At the DFT (PBEsol) level, PtGeTe in Pmn21 shows a volume of 21.3 Å³ per atom.

At the DFT (r2SCAN) level, Al8Y3Ba in P3m1 shows a volume of 21.4 Å³ per atom.

At the MACE-MPA-0 (machine-learned potential) level, Sn4Ni2Pd in R-3m (at 4 GPa) shows a volume of 19.0 Å³ per atom.

According to DFT (r2SCAN), Cd3ZnS2Te2 in P3m1 (at 6 GPa) has a volume of 25.9 Å³ per atom.

According to hybrid DFT (HSE06), Sc2GeSe in C2/m has a volume of 20.9 Å³ per atom.

At the vdW-DF2 level, PdHf2Si2 in Immm shows a volume of 17.6 Å³ per atom.

According to DFT-LDA, Ni2CuAl3 in Cmmm (at 20 GPa) has a volume of 10.7 Å³ per atom.

According to r2SCAN-L, SnBa2O4 in Pbam has a volume of 16.9 Å³ per atom. Measurements on SnBa2O4 (I4/mmm) find a volume of 16.17 Å³/atom (diffraction).

According to MACE-MPA-0 (machine-learned potential), Y2SiS in C2/m has a volume of 23.2 Å³ per atom.

According to DFT-LDA, Zn2GeO4 in Imma has a volume of 10.2 Å³ per atom. Experiment gives Zn2GeO4 (R-3) a volume of 13.41 Å³/atom (diffraction).

According to DFT (PBEsol), Pd3Hf2Mg in P4/mmm has a volume of 17.2 Å³ per atom.

At the DFT-LDA level, CoMgB in P4/nmm shows a volume of 11.3 Å³ per atom.

At the PET-OMat-S (machine-learned potential) level, SnAg2MgS4 in P-42m (-3% (001) biaxial strain) shows a volume of 23.8 Å³ per atom.

At the DFT (PBEsol) level, AlGaMgSeSTe2 in P1 shows a volume of 27.5 Å³ per atom.

According to SCAN+rVV10, WSrCa2O6 in C2/m has a volume of 14.0 Å³ per atom.

According to PET-OMAD-S (machine-learned potential), SnSi2Ge2 in Cm (at 1.5 GPa) has a volume of 23.1 Å³ per atom.

According to r2SCAN+rVV10, ZnNi2Ge in P4/mmm has a volume of 11.7 Å³ per atom.

At the MS-PBEl level, ZrHfCa2Sb4 in P2/m shows a volume of 28.3 Å³ per atom.

According to AM05, InAuPtLa in R3m has a volume of 22.4 Å³ per atom.

At the hybrid DFT (HSE06) level, Hg2Pb5S4Se3 in R3m shows a volume of 26.3 Å³ per atom.

At the hybrid DFT (HSE06) level, SnSiGe2 in Pm (uniaxial [010] strain of +1%) shows a volume of 25.1 Å³ per atom.

According to SevenNet-l3i5 (machine-learned potential), LaNiZnGe2 in I-4m2 has a volume of 18.5 Å³ per atom.

At the BEEF-vdW level, BiSbGeO5 in Cm shows a volume of 15.3 Å³ per atom.

At the DFT-LDA level, C54 TiGe2 in Fddd (+0.5% biaxial strain in the (001) plane) shows a volume of 15.3 Å³ per atom. Measurements on unstrained TiGe2 (Fddd) find a volume of 15.97 Å³/atom (diffraction).